DFT results

Task: estimate the r2SCAN result for SrNa$_3$O (P4/nmm).
Answer: B$_0$ 16 GPa

Q: What does r2SCAN give for ZnAgLaTeO$_6$ (P2$_1$)?
A: The B$_0$ is 141 GPa.

Task: estimate the r²SCAN+rVV10 result for Te$_4$Se (P3$_1$21).
Answer: B$_0$ 23 GPa

Q: What does r2SCAN give for α-MgH2 (P42/mnm)?
A: The B$_0$ is 53 GPa.
Experiment gives it a bulk modulus of 43 GPa (give or take 2, at room temperature).

Task: estimate the r2SCAN result for PtCaO$_3$ (R$\bar{3}$).
Answer: B$_0$ 150 GPa

Q: What does r2SCAN give for NbTaN$_2$ (P3m1)?
A: The B$_0$ is 346 GPa.

Task: estimate the r2SCAN result for Cs5SnP3 (C2/m).
Answer: B$_0$ 10 GPa

Q: What does r2SCAN give for BaSn2P2 (R-3m) (no spin)?
A: The B$_0$ is 44 GPa.

Task: estimate the r2SCAN result for Al$_2$Zn$_3$Sr (P6/mmm).
Answer: B$_0$ 62 GPa

Task: estimate the PBEsol result for Ta$_7$Cu$_6$LuO$_{22}$ (C2).
Answer: B$_0$ 175 GPa

Task: estimate the r2SCAN result for BiAgS$_2$ (R$\bar{3}$m).
Answer: B$_0$ 68 GPa

Q: What does r2SCAN give for YLiS$_2$ (R$\bar{3}$m)?
A: The B$_0$ is 51 GPa.

Q: What does r2SCAN give for Ti$_6$CN$_5$ (C2/m)?
A: The B$_0$ is 288 GPa.

Task: estimate the r2SCAN result for MgSi10N14 (P21/m).
Answer: B$_0$ 167 GPa

Task: estimate the r2SCAN result for Sc$_2$CaO$_4$ (Fd$\bar{3}$m).
Answer: B$_0$ 145 GPa

Q: What does r²SCAN+U give for TiNiCu$_2$O$_4$ (Pbcm)?
A: The B$_0$ is 154 GPa.

Q: What does r²SCAN+rVV10 give for Ga$_2$HgSi$_4$Se$_2$ (P6$_3$/mmc)?
A: The B$_0$ is 39 GPa.

Q: What does r2SCAN give for ScBiO$_3$ (R$\bar{3}$)?
A: The B$_0$ is 117 GPa.

Task: estimate the r²SCAN+U result for GeV2O4 (Fd-3m).
Answer: B$_0$ 190 GPa

Q: What does r2SCAN give for MgSiTeO$_6$ (P4$_2$nm)?
A: The B$_0$ is 217 GPa.

Q: What does r2SCAN give for Ga$_3$Pt$_{12}$Sb (P4/mmm)?
A: The B$_0$ is 232 GPa.

Q: What does r2SCAN give for Nowotny phase Mo$_5$Si$_3$C?
A: The B$_0$ is 253 GPa.

Q: What does r²SCAN+rVV10 give for InAgTe$_2$ (Pna2$_1$)?
A: The B$_0$ is 44 GPa.
Experiment gives InAgTe2 (chalcopyrite, I-42d) a bulk modulus of 29.6 GPa.

Q: What does r2SCAN give for ThBi$_2$O$_4$F$_2$ (C2/c)?
A: The B$_0$ is 26 GPa.